crystal & symmetry & case & method & remark & result & measured \\
\hline
PbNi2SrO6 & #38 & - & DFT-r2SCAN & - & magnetization M 0.2 Bohr magnetons per atom & - \\
ordered Hf0.5Ti0.5O2 & #119 & +0.5% (110) biaxial strain & DFT (LDA) & - & strain along the (110) plane normal -0.603 % & - \\
CaCdCl4 & - & sheet, +1.5% uniaxial strain in its plane, at right angles to a shortest lattice vector & revPBE+D3 & - & conduction band minimum below the vacuum level 4.0 eV & - \\
YAlO3 & R32 & -2% uniaxial strain along [0001] & SCAN & - & strain energy 2.363 meV atom⁻¹; uniaxial stress (+ tensile, − compressive) -3.495 GPa & - \\
ZrHf2O6 & #139 & - & revPBE & - & calculated VBM–CBM gap 3.5 eV & - \\
Pt5B4 & #194 & - & RPBE & doubtful: it includes the strain energy of another functional's geometry & formation energy 0.0 eV atom⁻¹ & - \\
Ti4WC2N3 & R3m & - & PET-MAD-S 1.6 (machine-learned potential) & - & Hill shear modulus 144.5 GPa; E_VRH 365.7 GPa; elastic stiffness c11 437.9 GPa; elastic stiffness c12 148.9 GPa; elastic stiffness c13 183.9 GPa; elastic stiffness c33 428.3 GPa & - \\
In2GaP3 & I-4m2 & -3% biaxial strain in the (110) plane & TASK & - & effective mass of electrons 0.21 m_0 & - \\
cesium magnesium iodide & #194 & - & DFT-HSE06 & - & calculated minimum vertical band gap 4.278 eV & band gap 4.8 eV (CsNiCl3 type, approximate value) \\
NbP & P-6m2 & on the lattice of MoP & DFT-PBE & without LO-TO splitting & highest phonon wavenumber at q = 0 (without LO–TO splitting) 417 cm^-1 & unstrained NbP (non-centrosymmetric body-centred tetragonal (NbAs type), I41md): highest zone-centre phonon 389.2 cm⁻¹ (single crystal, 300 K, polarized micro-Raman) \\
Al4TeSeS2 & - & two-dimensional (2D) nanosheet & DFT-r2SCAN & doubtful & ionization energy 5.6 eV & - \\
Li2SnMoO6 & R-3 & -4.5% biaxial strain in the (0001) plane & DFT (LDA) & - & V/N 10 Å3/atom & - \\